Pt was studied in DFT-PBE, where its atomic volume equals 16 A^3/atom. Experiment gives it a volume of 15.09 Å³/atom (diffraction). orthorhombic Ni2PtSi [#25] was studied in PET-OMat-S (machine-learned potential), where its shear modulus (VRH average) equals 35.94 GPa, its modulus of elasticity (Hill average) equals 102.0 GPa, its max. Γ phonon freq. (computed cell) equals 307.2 cm^-1, its Voigt-Reuss-Hill Poisson ratio ν_VRH equals 0.419, its polycrystalline longitudinal sound velocity equals 4.719 km/s and its polycrystalline shear wave velocity equals 1.762 km/s. Within LDA (VWN), a 2D sheet of GaS (bilayer, parallel stacking, S over Ga) is found to have a calculated band-gap energy of 2.0 eV. tetragonal Mn2NiCuBi2 [#115] was studied in SCAN, where its magnetic moment equals 1.5 Bohr magnetons per atom. trigonal WMoSe2S2 [#156] (superlattice with a 4 + 4 repeat) was studied in PBE+D3(BJ), where its electron effective mass m* equals 0.63 m_0. Within DFT-PBE, trigonal Hf2TiCrN4 [#164] (superlattice with a 1 + 1 repeat) is found to have a calculated band-gap energy of 0.0 eV. A sheet of Bi2S3 was studied in rev-vdW-DF2, where its E_vac − E_CBM equals 5.5 eV. InGaNAs [P3m1] was studied in DFT-PBE, where its electronic density of states near the Fermi level (within about 0.4 eV) equals 0.102 states/eV per atom. 1T-TiS2 [P-3m1] was studied in r²SCAN+D3(BJ) (remark: doubtful: the gap is so narrow that the bands may be crossed or inverted), where its calculated band-gap energy equals 0.1 eV. Experiment gives TiS2 (P-3m1) a band gap of 0.3 eV (give or take 0.1, an indirect gap, at an unstated temperature, by angle-resolved photoemission, on a nearly stoichiometric sample). Within DFT (r2SCAN), trigonal CdHgZn2S2Se2 [#156] (superlattice with a 3 + 3 repeat) is found to have an electron effective mass m* of 0.12 m_0. Within DFT-PBE, trigonal ordered Al0.5Ga0.5P [#156] (superlattice with a 2 + 2 repeat) is found to have an atomic volume of 21 A^3/atom. KLiTaNbO6 [R3] (2 + 2 superlattice) was studied in DFT-PBEsol, where its atomic volume equals 12 A^3/atom.